Crystal  Space group  Functional  Remark  Result  experiment
Cu3Ge  Pm-3m  GGA-PBE  -  elastic constant C44 48.09 GPa; Poisson's ratio (Hill average) 0.353; longitudinal speed of sound in a polycrystal 4.595 km/s; transverse speed of sound in a polycrystal 2.188 km/s; elastic Debye temperature 311.6 K  -
In2PAs  P3m1  DFT-LDA  doubtful  elastic constant C44 25.16 GPa; Poisson's ratio (Hill average) 0.311; Vickers hardness (empirical estimate) 3.948 GPa; longitudinal speed of sound in a polycrystal 4.221 km/s; transverse speed of sound in a polycrystal 2.210 km/s; elastic Debye temperature 248.4 K  -
ZrScInC  P-6m2  PET-OMat-S (machine-learned potential)  -  elastic constant C44 44.95 GPa; Poisson's ratio (Hill average) 0.244; longitudinal speed of sound in a polycrystal 5.239 km/s; transverse speed of sound in a polycrystal 3.049 km/s; elastic Debye temperature 380.0 K  -
Zn3SeTe2  P-3m1  MACE-MPA-0 (machine-learned potential)  -  elastic constant C44 26.71 GPa  -
Hf3Cr2N5  R-3m  MACE-MPA-0 (machine-learned potential)  -  elastic constant C44 98.37 GPa; Poisson's ratio (Hill average) 0.313; longitudinal speed of sound in a polycrystal 5.711 km/s; transverse speed of sound in a polycrystal 2.980 km/s; elastic Debye temperature 456.0 K  -
InTe  P63/mmc  DFT-LDA  -  elastic constant C44 8.39 GPa; Poisson's ratio (Hill average) 0.269  -
B2 AlNi  Pm-3m  GGA-PBEsol  -  elastic constant C44 129.1 GPa; Poisson's ratio (Hill average) 0.305; longitudinal speed of sound in a polycrystal 6.769 km/s; transverse speed of sound in a polycrystal 3.586 km/s; elastic Debye temperature 525.3 K  C44 112 GPa (B2, single crystal, 298 K), Poisson's ratio 0.307
Al8P3As5  R3m  PET-MAD-S 1.6+D3(BJ) (machine-learned potential)  -  elastic constant C44 37.64 GPa  -
PdCoSi4  P4/mmm  PET-OMat-S (machine-learned potential)  -  elastic constant C44 47.94 GPa; Poisson's ratio (Hill average) 0.354; longitudinal speed of sound in a polycrystal 5.951 km/s; transverse speed of sound in a polycrystal 2.832 km/s; elastic Debye temperature 390.3 K  -
InBP2  P-4m2  GGA-PBEsol  -  elastic constant C44 69.11 GPa  -
Hg3S2Se  I-4m2  Stillinger-Weber (force field)  -  elastic constant C44 26.85 GPa; Poisson's ratio (Hill average) 0.341; longitudinal speed of sound in a polycrystal 3.408 km/s; transverse speed of sound in a polycrystal 1.675 km/s; elastic Debye temperature 188.8 K  -
Cd2SnGeO6  R3  SevenNet-l3i5+D3(BJ) (machine-learned potential)  -  elastic constant C44 69.73 GPa  -
GaAlPSb  P3m1  SevenNet-0 (machine-learned potential)  -  elastic constant C44 18.04 GPa  -
La2FeAlO6  P4/mmm  CHGNet 0.3.0 (machine-learned potential)  -  elastic constant C44 81.17 GPa; Poisson's ratio (Hill average) 0.299; longitudinal speed of sound in a polycrystal 6.560 km/s; transverse speed of sound in a polycrystal 3.510 km/s; elastic Debye temperature 514.6 K  -
B1 AlP  -  RPBE  -  elastic constant C44 43.66 GPa  -
wurtzite CdSe  P63mc  MACE-MPA-0 (machine-learned potential)  -  elastic constant C44 11.23 GPa; Poisson's ratio (Hill average) 0.350; longitudinal speed of sound in a polycrystal 3.288 km/s; transverse speed of sound in a polycrystal 1.580 km/s; elastic Debye temperature 169.6 K  C44 13 GPa (hexagonal, 298 K, ultrasound), Poisson's ratio 0.37, longitudinal speed of sound 3.68 km/s (polycrystal, 295 K, ultrasonic pulse-echo), transverse speed of sound 1.54 km/s (single crystal, 300 K, piezoelectrically active shear mode), Debye temperature 181 K
B1 YBi  -  GGA-PBE  -  elastic constant C44 19.75 GPa; Poisson's ratio (Hill average) 0.267; longitudinal speed of sound in a polycrystal 3.526 km/s; transverse speed of sound in a polycrystal 1.987 km/s; elastic Debye temperature 207.9 K  -
NaInBr4  P3m1  PBE+D3(BJ)  -  elastic constant C44 10.21 GPa  -
face-centered cubic Ru  -  PW91  -  elastic constant C44 244.3 GPa; Poisson's ratio (Hill average) 0.248; longitudinal speed of sound in a polycrystal 6.775 km/s; transverse speed of sound in a polycrystal 3.924 km/s; elastic Debye temperature 539.4 K  Ru (P63/mmc): longitudinal speed of sound 6.53 km/s; Ru (hcp, P63/mmc): Poisson's ratio 0.25 (298 K, annealed), transverse speed of sound 3740 m/s; Ru (hexagonal, P63/mmc): Debye temperature 600 K (approximate)
HgZnS2  P63mc  Stillinger-Weber (force field)  -  elastic constant C44 23.22 GPa; Poisson's ratio (Hill average) 0.353; longitudinal speed of sound in a polycrystal 4.500 km/s; transverse speed of sound in a polycrystal 2.144 km/s; elastic Debye temperature 255.0 K  -
MoSeTe  R3m  SevenNet-0+D3(BJ) (machine-learned potential)  -  elastic constant C44 10.87 GPa; Poisson's ratio (Hill average) 0.340  -
wurtzite HgTe  -  PET-MAD-S 1.6+D3(BJ) (machine-learned potential)  -  elastic constant C44 10.36 GPa; Poisson's ratio (Hill average) 0.359; longitudinal speed of sound in a polycrystal 2.760 km/s; transverse speed of sound in a polycrystal 1.295 km/s; elastic Debye temperature 132.8 K  HgTe (F-43m): Poisson's ratio 0.35 (290 K, Hill average from single-crystal stiffnesses), longitudinal speed of sound 2.76 km/s (298 K), Debye temperature 142.8 K (from elastic constants, limit T to 0 K)
ZrRuSiN  R3m  PET-OMat-S (machine-learned potential)  doubtful: it relaxed to a cell whose proportions differ from the given one's by over 8%  elastic constant C44 41.08 GPa; Poisson's ratio (Hill average) 0.425; longitudinal speed of sound in a polycrystal 4.783 km/s; transverse speed of sound in a polycrystal 1.730 km/s; elastic Debye temperature 238.4 K  -
InGaTe3  P63/mmc  r2SCAN meta-GGA  doubtful  elastic constant C44 17.54 GPa; Poisson's ratio (Hill average) 0.389  -